DFT results

According to B3LYP, CaWO4 (space group I41/a) (remark: without LO-TO splitting) has a top optical phonon of 926 cm-1. As measured, it has a highest zone-centre phonon of 910 cm⁻¹ (spontaneous Raman).